Calculated properties

Q: What does PBE give for a sheet of As4Se3S3 (remark: doubtful)?
A: The E_vac − E_CBM is 3.83 eV.

Q: What does r2SCAN give for a Ge_{P} center (next to 4 In) in trigonal In2GaP3 (No. 156) (16.7% Ge)?
A: The computed ε(lowest unoccupied) − ε(highest occupied) is 0.000 eV.

Q: What does PBEsol give for the (11-20) surface plane of rhombohedral KYF4 (No. 166) (7.9 Å film)?
A: The average nearest-neighbor distance ⟨d_NN⟩ is 2.236 angstrom, the separation of the film's two opposite outermost atomic planes is 6.346 angstrom and the shortest interatomic distance d_min is 2.107 angstrom.

Task: estimate the LDA result for a 2D form of rhombohedral PbBrI (No. 160) (1 layer) (remark: doubtful).
Answer: ionization potential (IP) 6.57 eV

Task: estimate the r2SCAN result for the (110) surface plane of tetragonal Ti2ZrCN2 (No. 107) (4.4 Å film).
Answer: surface energy per unit area 1.64 J m-2

Task: estimate the PBEsol result for a (0001) film of Si3N4 (about 7 Å thick, with Sb for the outermost N).
Answer: E_vac − E_CBM 3.73 eV

Task: estimate the r2SCAN result for a 2D form of ScBiSb2Se6.
Answer: lattice parameter a 4.006 angstrom, lattice parameter b 7.118 angstrom and vertical distance between the top and bottom atoms 6.806 angstrom

Task: estimate the PBE+D3(BJ) result for a 2D form of monoclinic Sb4Se3Te3 (No. 6) (2 layers).
Answer: average nearest-neighbor distance ⟨d_NN⟩ 2.877 angstrom, vertical distance between the top and bottom atoms 17.09 angstrom and average layer spacing d_avg 9.754 angstrom

Task: estimate the HSE06@PBE result for a 2D form of monoclinic Mo2Te3S (No. 8) (2 layers).
Answer: computed band gap 1.15 eV

Task: estimate the PBEsol result for rhombohedral ScTiAl2O6 (No. 146).
Answer: ρ 4.178 g/cm3, average nearest-neighbor distance ⟨d_NN⟩ 1.908 angstrom, lattice parameter a 5.018 angstrom, lattice parameter c 13.28 angstrom, avg. distance from Sc to its 6 NNs 2.116 angstrom and avg. distance from Ti to its 6 NNs 2.048 angstrom

Task: estimate the r2SCAN result for LaB6 (Pm-3m).
Answer: lattice parameter a 4.152 angstrom, ρ 4.726 g/cm3, average nearest-neighbor distance ⟨d_NN⟩ 1.859 angstrom and shortest interatomic distance d_min 1.661 angstrom
Measurements on it find a = 4.157 Å (diffraction) and a density of 4.72 g/cm³ (cubic, CsCl type).

Q: What does PBE give for CoNiSi2 (P21)?
A: The E_form is -0.52 eV per atom.

Q: What does optB88-vdW give for a 2D form of monoclinic TiPtSe3Te (No. 6) (1 layer) (remark: doubtful: the gap is so narrow that the bands may be crossed or inverted)?
A: The computed min. direct gap is 0.343 eV.

Q: What does PBE give for monoclinic AlIn3PAs2Sb (No. 6)?
A: The ρ is 4.873 g/cm3, the average nearest-neighbor distance ⟨d_NN⟩ is 2.569 angstrom, the lattice parameter a is 6.114 angstrom, the lattice parameter b is 4.321 angstrom, the lattice parameter c is 8.694 angstrom and the angle between the a and c axes of the conventional cell is 90.28 °.

Task: estimate the rev-vdW-DF2 result for a neutral v_{Hf} center (6-fold site) in trigonal Hf2S2SeTe (No. 156) (24-atom cell) (remark: doubtful: the cell, or its vacuum, may be too small for this result).
Answer: DOS near E_F (about ±0.4 eV) 0.196 states/eV per atom

Task: estimate the PBEsol result for LiGeNO (Pca21).
Answer: atomic volume 10.9 Å3/atom

Q: What does r2SCAN give for a Cl_{S} center (next to 2 Ga and 1 In) in orthorhombic InGaS2 (No. 31) (1 in 16) (remark: doubtful: it relaxed to a cell whose proportions differ from the given one's by over 8%)?
A: The substitutional energy is 0.94 eV.

Q: What does PBEsol give for a neutral O vacancy (site 2 of 2) in SrTiO3 (Amm2) (30-atom cell, from the pure elements)?
A: The ΔE_f is 5.39 eV.

Task: estimate the PBE result for the (100) surface of Ta2VC3 (Immm) (9.2 Å film).
Answer: work function Φ 4.23 eV

Q: What does LDA give for the (11-20) surface plane of trigonal MgZnSSe (No. 156) (8.1 Å film)?
A: The ionization potential (IP) is 6.37 eV.

Q: What does PBE give for the (11-20) surface plane of rhombohedral Hf3NbC4 (No. 166) (6.5 Å film)?
A: The average nearest-neighbor distance ⟨d_NN⟩ is 2.137 angstrom, the separation of the film's two opposite outermost atomic planes is 4.724 angstrom and the shortest interatomic distance d_min is 2.063 angstrom.

Q: What does SevenNet-0 (machine-learned potential) give for a neutral Zn_{Mg} center in hexagonal MgZnO2 (No. 187) (32-atom cell, from the pure elements)?
A: The ΔE_f is 2.65 eV.

Task: estimate the LDA result for trigonal Ga5Al3N8 (No. 156).
Answer: computed maximum gap around the Fermi energy 2.280 eV and computed ε(lowest unoccupied) − ε(highest occupied) 2.280 eV

Q: What does PBEsol give for CoNiCu (P3m1)?
A: The total magnetic moment per atom is 0.71 μB/atom.